DFT results

1. trigonal SnGeTi₂O₈ in P3: r2SCAN meta-GGA (remark: doubtful) effective mass of electrons 1.71 m0
2. orthorhombic SnHgSeTe in Pmm2, -1% uniaxial strain parallel to [001]: MACE-MPA-0 (machine-learned potential) energy relative to the unstrained structure 0.142 meV/atom, stress along the uniaxial loading direction (positive for tension) -0.148 GPa
3. rhombohedral CuScO₂: HSE06 hybrid DFT computed energy band gap 3.60 eV; vs experiment: optical gap = 3.88 eV (3-layer polytype, powder, UV-vis absorption spectra)
4. rutile VO₂, -0.5% uniaxial strain parallel to [001]: GGA-PBEsol density of states N(E) averaged over approximately EF ± 0.2 eV 0.507 states/eV per atom, spin polarisation of the electronic states near the Fermi level 79.06 %, maximum local spin moment 1.004 μB, energy relative to the unstrained structure 0.296 meV/atom, stress along the uniaxial loading direction (positive for tension) -1.729 GPa
5. hexagonal TiSe in P6₃/mmc, (0001)-plane biaxial strain: +2.4%: r2SCAN+rVV10 computed energy band gap 0.00 eV
6. monoclinic TiWO₄ in Pc: GGA-PBEsol density of states N(E) averaged over approximately EF ± 0.4 eV 0.492 states/eV per atom
7. InGaS₂, free-standing 2D crystal: HSE03 (remark: doubtful) IP 6.67 eV
8. rhombohedral GaAlO₃ in R-3, (0001)-plane biaxial strain: +0.8%: GGA-PBE (remark: without LO-TO splitting) highest phonon wavenumber at q = 0 (without LO–TO splitting) 674 cm⁻¹
9. orthorhombic NaLuVO₄ in Pbcm: PBE+U maximum local spin moment 1.000 μB
10. Hf2VRh in P4/mmm, P4/mmm order with 33% unlike pairs: LAK density of states N(E) averaged over approximately EF ± 0.4 eV 0.962 states/eV per atom
11. NbMnSi in P-62m: WC heat of formation -0.61 eV per atom
12. orthorhombic ScTaB₂ in Pmn2₁, (010)-plane biaxial strain: +1.5%: GGA-PBEsol density of states N(E) averaged over approximately EF ± 0.2 eV 0.526 states/eV per atom, energy relative to the unstrained structure 7.509 meV/atom, direction-averaged in-plane stress σip (positive for tension) 6.705 GPa
13. WSiC2 in Pm, +1% uniaxial strain along [010]: GGA-PBE density of states N(E) averaged over approximately EF ± 0.4 eV 0.355 states/eV per atom, energy relative to the unstrained structure 0.960 meV/atom, stress along the uniaxial loading direction (positive for tension) 2.731 GPa
14. monoclinic BaTi₂O₅ in C2: PBE0 computed minimum direct band gap 4.832 eV
15. rhombohedral PbTi₄C₃Ge₂ in R3m, at a pressure of 6 GPa: r2SCAN+rVV10 lattice parameter a 3.178 Å, c lattice constant 55.58 Å, theoretical density 5.942 g/cc, nearest-neighbor distance averaged over all atoms 2.170 Å, avg. 1NN shell distance (Ti site) 2.165 Å
16. TlGaTe2, sheet, +1.5% uniaxial strain in its plane, at right angles to a shortest lattice vector, other dimensions held: GGA-PBEsol energy relative to the unstrained structure 1.113 meV/atom, in-plane uniaxial stress (+ tensile, − compressive) 0.682 N/m
17. tetragonal HfZrO₄ in P-4m2, at a pressure of 12 GPa: vdW-DF (remark: without LO-TO splitting) highest phonon wavenumber at q = 0 (without LO–TO splitting) 671 cm⁻¹
18. SnSiO4 in Pc, +3% biaxial strain in the (001) plane: r2SCAN meta-GGA computed minimum direct band gap 3.944 eV
19. trigonal Ge₅Sn₇ in P3m1: GFN1-xTB (tight binding) G_VRH 13.09 GPa, E_VRH 36.47 GPa, C11 66.52 GPa, C12 51.31 GPa, C13 44.58 GPa, C33 104.5 GPa
20. rhombohedral TaNb₃N₄ in R-3m: DFT-LDA density of states N(E) averaged over approximately EF ± 0.2 eV 0.433 states/eV per atom
21. WMoS4 in Cc: rev-vdW-DF2 computed energy band gap 0.92 eV; vs experiment: WMoS4 (alloy, P63/mmc): band gap = 1.4 eV (photoluminescence at ambient conditions)
22. SnSeTe, free-standing 2D crystal: PW91 density of states N(E) averaged over approximately EF ± 0.2 eV 0.630 states/eV per atom
23. orthorhombic MnNiS₂ in Imma: DFT-LDA volume 13.0 Å3/atom
24. rhombohedral NiAg in R-3m, biaxially strained by +3% in the (11-20) plane, cell otherwise fixed: EAM (force field) energy relative to the unstrained structure 21.89 meV/atom, direction-averaged in-plane stress σip (positive for tension) 7.491 GPa
25. hexagonal TiMoN₂ in P-6m2: GGA-PBEsol theoretical density 6.404 g/cc, nearest-neighbor distance averaged over all atoms 2.019 Å, lattice parameter a 3.496 Å, c lattice constant 4.209 Å, mean bond length between the Ti site and its 5 nearest neighbours 2.053 Å
26. Ba2TiSnO6 in P4/mmm, on the lattice of Pb2TiSnO6: GGA-PBEsol (remark: without LO-TO splitting) highest phonon wavenumber at q = 0 (without LO–TO splitting) 752 cm⁻¹
27. rhombohedral Sn₄S₃Te in R-3m: GGA-PBEsol volume 25.4 Å3/atom
28. monoclinic Au₃Ag₃Sn₂ in Pm: PET-OMat-S (machine-learned potential) wavenumber of the lowest-lying optical phonon at the Brillouin zone centre (negative if imaginary) 36.60 cm⁻¹
29. monoclinic Hf₃SnS₈ in P2/m: WC (remark: doubtful) effective mass of electrons 0.39 m0
30. GeSc2Se2Te2 in I-4m2, +2% uniaxial strain along [100]: PET-OMAD-S (machine-learned potential) volume 26.0 Å3/atom
31. spinel LiTi2O4 in Fd-3m: GGA-PBEsol volume 10.4 Å3/atom; vs experiment: volume = 10.55 Å³/atom (diffraction)
32. orthorhombic CaZnCo₂Al₈ in Cmmm: MACE-MPA-0 (machine-learned potential) (remark: without LO-TO splitting) highest phonon wavenumber at q = 0 (without LO–TO splitting) 447 cm⁻¹